We ran r²SCAN on PuFrSbO₆ in C2/m, monoclinic and found that its average volume per atom is 17.1 Å3/atom. When K2CuP2O7 in P-421m is calculated with r2SCAN+U, the average volume per atom is 14.9 Å3/atom. As measured, it has a volume of 14.76 Å³/atom (100 K, diffraction). We ran r²SCAN on intermetallic Zr₂Al in I4/mcm, tetragonal and found that its average volume per atom is 21.0 Å3/atom. When intermetallic YMg₈Ni₄ in I4/mmm, tetragonal is calculated with r²SCAN, the average volume per atom is 17.4 Å3/atom. When Tl₂LiPS₄ in Fddd, orthorhombic is calculated with r2SCAN+rVV10, the average volume per atom is 24.9 Å3/atom. We ran r2SCAN+rVV10 on the strontium selenide SrSe₂ in Pnma, orthorhombic and found that its average volume per atom is 26.0 Å3/atom. We ran r2SCAN+U on the cobalt manganese gallium oxide CoMnGaO₄ in P4₁22, tetragonal and found that its average volume per atom is 10.3 Å3/atom. We ran r2SCAN+rVV10 on KLiAg2Cl4 in I222 and found that its average volume per atom is 23.1 Å3/atom. We ran r2SCAN+U on FeMgGe₂O₆ in P2₁/c, monoclinic and found that its average volume per atom is 11.6 Å3/atom. We ran r2SCAN+rVV10 on C₁₈H₁₀Ca₂CuO₁₄ in P1̄, triclinic and found that its average volume per atom is 10.1 Å3/atom. When it is measured, the volume is 10.48 Å³/atom (296 K, diffraction). When La3Tl in Pm-3m is calculated with r²SCAN, the average volume per atom is 32.7 Å3/atom. As measured, it has a volume of 32.39 Å³/atom (diffraction). When the dysprosium ruthenium silicide DyRuSi in Pnma, orthorhombic is calculated with r²SCAN, the average volume per atom is 17.7 Å3/atom. We ran r2SCAN+U+rVV10 on the sodium lead manganese bromide NaPbMnBr₅ in C2/c, monoclinic and found that its average volume per atom is 33.9 Å3/atom. We ran r²SCAN on Ag2AuZn6 in C2/m and found that its average volume per atom is 16.3 Å3/atom. When antiperovskite InMn₃N in Pm3̄m, cubic is calculated with r²SCAN, the average volume per atom is 13.8 Å3/atom. When C₆H₉KO₈ in P2₁, monoclinic is calculated with r2SCAN+rVV10, the average volume per atom is 8.8 Å3/atom. Experimentally, it has a volume of 9.23 Å³/atom (296 K, diffraction).